DFT-PBEsol gives a 2D form of InGaSSe (remark: doubtful) an EA of 3.98 eV.

PBE+D3(BJ) predicts that a 2D form of 4H-lead(II) iodide (3 layers) has an energy of cleavage of 0.20 J m-2.

PBEsol+D3(BJ) gives cubic strontium fluoride (Fm$\bar{3}$m) a theoretical direct band gap of 7.103 eV.

DFT-PBE predicts that the (001) surface of monoclinic Si (silicon) (C2/m) (11.1 Å film, hydrogen-capped) has a theoretical energy gap of 1.09 eV. Measurements on bulk Si (phase not stated) find a band gap of 1.12 eV (298 K, indirect, bulk).

PBE+U gives rhombohedral gallium iron oxide Ga$_{3}$FeO$_{6}$ (R3) (remark: doubtful: it includes the strain energy of another functional's geometry) an energy relative to the composition-weighted average of Fe$_{2}$O$_{3}$ and Ga$_{2}$O$_{3}$ in their R$\bar{3}$c forms of -127.7 meV/atom.

SevenNet-0 (machine-learned potential) gives the (001) surface of orthorhombic ZrSi$_{2}$ (zirconium disilicide) (Cmcm) (3.7 Å film) a surface formation energy of 1.77 J m-2.

DFT-r2SCAN gives Cr substituting for Mo in W3Mo2 (I4/mmm) (1 in 10) a substitutional energy of 0.61 eV.

SevenNet-l3i5+D3(BJ) (machine-learned potential) predicts that Y3InGa3AlN8 (C222) has a ΔE$_{f}$ of -0.83 eV/atom.

DFT-PBEsol gives cubic SnTe$_{2}$ (tin ditelluride) (Pa$\bar{3}$) a lattice constant a of 7.459 Å.

DFT-r2SCAN predicts that C incorporated on the N sublattice (site 2 of 2) in monoclinic In$_{3}$NP$_{2}$ (Pm) (1 in 4) has a lattice constant a of 6.938 Å, a lattice parameter b of 3.894 Å, a cell length c of 9.759 Å, an average of the 4 shortest interatomic distances from the doping site of 2.209 Å and a ΔV$_{atom}$/V$_{atom}$ of 0.417 %.

PET-OMat-S (machine-learned potential) predicts that P incorporated on the Se sublattice in β-indium monoselenide (1 in 16) (remark: doubtful: it includes the strain energy of another functional's geometry) has a substitutional energy of 1.47 eV.

MACE-MPA-0 (machine-learned potential) predicts that the (110) surface of beta-CoGa (10.2 Å film) has a surface formation energy of 1.49 J m-2.

DFT-PBEsol predicts that the (11$\bar{2}$0) surface of rhombohedral Al$_{2}$CS (R3m) (6.9 Å film) has an ionization energy of 4.90 eV.

DFT-PBEsol predicts that the (100) surface of orthorhombic Cd$_{3}$SeTe$_{2}$ (Imm2) (9.0 Å film) has a surface formation energy of 0.28 J m-2.

RPBE gives ReSTe (F-43m) (remark: doubtful: it includes the strain energy of another functional's geometry) a ΔE$_{f}$ of -0.30 eV/atom.

r2SCAN+rVV10 gives Al incorporated on the Sn sublattice (next to 6 S) in trigonal SnSSe (P3m1) (12.5% Al) a theoretical widest band gap in the vicinity of the Fermi level of 0.720 eV and a theoretical electronic gap between occupied and empty levels of 0.000 eV. Experimentally, SnSSe (alloy, P-3m1) has a band gap of 1.59 eV (nanostructure, diffuse reflectance).

HSE03 gives the (010) surface of monoclinic Sc$_{2}$TiSiO$_{7}$ (Cm) (8.7 Å film) an ionization energy of 7.30 eV.

DFT-r2SCAN predicts that rock-salt SrO (Fm-3m) has a theoretical energy gap of 3.76 eV. In the lab, it shows a band gap of 5.8 eV.

DFT-PBEsol predicts that monoclinic GeSnSiN$_{4}$ (Pm) has an energy relative to the composition-weighted average of GeSi$_{2}$N$_{4}$ and GeSn$_{2}$N$_{4}$ in their Pm forms of 35.06 meV/atom.

DFT-PBEsol predicts that β-quartz germania (P6$_{2}$22) has a calculated density of 3.463 g/cc, a mean nearest-neighbour (NN) spacing of 1.754 Å, a lattice constant a of 5.408 Å, a cell length c of 5.941 Å and a mean separation ⟨d⟩ between germanium and its 4 closest neighbors of 1.754 Å. In the lab, GeO2 (phase not stated) shows a density of 4.228 g/cm³ (given as specific gravity).

DFT-PBEsol predicts that Ti substituting for Nb (site 1 of 2) in Nb2AsP (Pc) (1 in 16) has a lattice constant a of 4.772 Å, a lattice parameter b of 4.779 Å, a cell length c of 6.205 Å, an average of the 6 shortest interatomic distances from the doping site of 2.540 Å and a ΔV$_{atom}$/V$_{atom}$ of -0.135 %.

AM05 predicts that a neutral vacancy on the Mg sublattice (site 2 of 4) in monoclinic cadmium magnesium sulfide CdMg$_{4}$S$_{5}$ (Cm) (30-atom cell, from the pure elements) has a formation energy of 6.08 eV.

DFT-PBE gives a 2D form of ScSbSe$_{2}$S (remark: doubtful) an EA of 3.68 eV.

WC predicts that the (010) surface of orthorhombic iron cobalt boride FeCoB (Ima2) (5.0 Å film) has a work function Φ of 3.45 eV.